DFT results

Formula, Symmetry, Case, Method, Remark, Result, measured
WSSe, Cm, -, r²SCAN+rVV10, -, calculated minimum vertical band gap 1.669 eV, "WSSe (alloy, P63/mmc): optical gap 1.77 eV (1 layer, micro-photoluminescence peak)"
TaMoS4, "Pmmn, no. 59", -, LDA (VWN), doubtful, density of electronic states g(E) within roughly 0.4 eV on either side of the Fermi level 0.429 states/eV per atom, -
InGaSb2, P3m1, "Pb substituting for In, 1 in 9", r²SCAN+rVV10, doubtful, energy of substitution 1.00 eV, -
In2AlSb3(11-20) surface, "P3m1, no. 156", 9.1 Å thin film, PBE, -, CBM depth below vacuum 3.69 eV, -
Hf6C5, "C2/m, no. 12", -, PBEsol, -, lowest zone-centre optic mode frequency (negative when imaginary) 136.1 cm-1, -
CoAl3(110) surface, "P4/mmm, no. 123", 5.8 Å thin film, PBEsol, -, surface energy γ 1.82 J/m^2, -
V2TaNbS8, Immm, -, PBEsol, -, density of electronic states g(E) within roughly 0.4 eV on either side of the Fermi level 0.642 states/eV per atom, -
chalcopyrite copper gallium diselenide, -, -, HSE06+D3(BJ), -, calculated minimum vertical band gap 1.367 eV, "band gap 1.63 eV (chalcopyrite, 298 K, one of two listed values)"
marcasite-type FeP2, Pnnm, "(010) surface, 16.8 Å film", HSEsol, "doubtful: the step to a band edge, which was taken from another method's bands, may not hold here", calculated minimum vertical band gap 1.524 eV, -
α-quartz silica(0001) surface, -, 10.9 Å thin film, r2SCAN, -, ionization potential (IP) 8.69 eV, SiO2 (amorphous): ionisation energy 9.4 eV
SbAsO4, -, "F substituting for O (site 3 of 3) in a sheet, 1 in 16", PBEsol, -, ionization potential (IP) 5.78 eV, -
MoVS4, "P-6m2, no. 187", "Vac_Mo^{0}, supercell size: 24 atoms", PBE+D3(BJ), -, density of electronic states g(E) within roughly 0.4 eV on either side of the Fermi level 0.617 states/eV per atom; near-EF spin polarization -9.23 %; maximum spin magnetic moment on a single atom 0.667 μ_B, -
magnesium metasilicate (MgSiO3), "Pnma, no. 62", "(001) surface, 9.7 Å thin film", PBEsol, doubtful: it includes the strain energy of another functional's geometry, surface energy γ 1.74 J/m^2, -
ordered GaSe0.5S0.5, "R3m, no. 160", "free-standing 2D crystal, 2-layer-thick film", r²SCAN+D3(BJ), doubtful, CBM depth below vacuum 4.09 eV, -
YSc2N3, Pmmm, -, PBEsol, -, a 3.254 angstrom; cell parameter along the b axis 4.616 angstrom; lattice parameter c 9.785 angstrom, -
KVSe2(001) surface, "C2/c, no. 15", 7.8 Å thin film, PBEsol, -, nearest-neighbor distance averaged over all atoms 2.529 angstrom; separation of the film's two opposite outermost atomic planes 6.269 angstrom; shortest interatomic distance 2.238 angstrom, -
Si5C3Ge2, C2, -, PET-MAD-S 1.6 (machine-learned potential), -, Debye temperature from elastic wave velocities 719.3 K, -
ThOSe, P4/nmm, "neutral O vacancy, 24-atom cell", r2SCAN, -, mean outward relaxation of the nearest neighbours around the defect 0.046 angstrom; largest host-atom relaxation distance 0.052 angstrom, -
Li2TiF6, P42/mnm, "(001) surface, 9.1 Å film", PBE, -, CBM depth below vacuum 3.85 eV, -
TiW2, Fmmm, "(001) surface, 13.3 Å film", PBEsol, -, nearest-neighbor distance averaged over all atoms 2.666 angstrom; separation of the film's two opposite outermost atomic planes 10.98 angstrom; shortest interatomic distance 2.649 angstrom, -
LaRu2Si2, "I4/mmm, no. 139", "Ge_Si, 1 in every 10 substituted", PBEsol, -, a 4.205 angstrom; lattice parameter c 9.870 angstrom; average distance from the impurity site to the 4 nearest atoms 2.443 angstrom; atomic volume change ΔΩ/Ω0 0.549 %, -
ordered Sb2Se0.5Te2.5, "P-1, no. 2", "Ge_Sb (next to 2 Se and 4 Te), 1 in every 12 substituted", r2SCAN, doubtful, energy of substitution 0.38 eV, -
InAl3AsBi3(010) surface, "Cm, no. 8", 6.6 Å thin film, PBEsol, -, calculated bandgap energy 0.00 eV, -
HfSiC2, "P3m1, no. 156", "V_Hf^{0} (site 1 of 3), 36-atom supercell, referenced to the pure elements", PBE, doubtful: it includes the strain energy of another functional's geometry, formation energy E_f 7.16 eV, -
PbZrBr6, "P312, no. 149", "free-standing 2D crystal, 2-layer-thick film", SevenNet-0+D3(BJ) (machine-learned potential), -, cleaving energy 0.18 J/m^2, -
ordered Ba0.5Sr0.5O, "C2/m, no. 12", "La_Sr, 25% La doping, in-plane biaxial strain of -3.6%, (11-20) orientation (pseudocubic {110})", PBEsol, -, a 6.278 angstrom; cell parameter along the b axis 3.819 angstrom; lattice parameter c 6.308 angstrom; average distance from the impurity site to the 6 nearest atoms 2.476 angstrom; atomic volume change ΔΩ/Ω0 -0.875 %, -
ordered Ge0.5Si0.5O2(001) surface, "P21, no. 4", 21.1 Å thin film, vdW-DF-C09, -, calculated bandgap energy 2.88 eV, -
ordered Mg0.25Zn0.75O, "Pm, no. 6", "V_O^{0} (site 4 of 4), supercell size: 32 atoms", PBE0@PBE, -, calculated width of the largest electronic gap close to EF 3.820 eV; calculated HOMO-LUMO energy gap ΔEHL 3.820 eV, "Mg0.25Zn0.75O (alloy, wurtzite, P63mc): band gap 3.8 eV (film, 300 K, optical absorption)"
CsErSe4, "P4/nbm, no. 125", -, MACE-MPA-0 (machine-learned potential), not the ground state, VRH shear modulus G 17.47 GPa; Hill-averaged Young's modulus 45.47 GPa; elastic stiffness c11 64.99 GPa; elastic stiffness c12 44.03 GPa; elastic stiffness c13 16.60 GPa; elastic stiffness c33 63.84 GPa, -
CaHfAg2Sn4, P4/mmm, "neutral Ag vacancy (next to 4 Ca and 8 Sn), 32-atom cell", PBEsol, -, density of electronic states g(E) within roughly 0.4 eV on either side of the Fermi level 0.452 states/eV per atom, -
ordered Ga0.25Al0.75P0.5Sb0.5, "P-4m2, no. 115", "P_Al^{0} (next to 2 P and 2 Sb), 32-atom supercell, referenced to the pure elements", revTPSS, doubtful: it includes the strain energy of another functional's geometry, formation energy E_f 2.18 eV, -
aluminum tantalate (AlTaO4), "I41md, no. 109", "(110) surface, 9.2 Å thin film", LAK, doubtful: it includes the strain energy of another functional's geometry, surface energy γ 1.31 J/m^2, -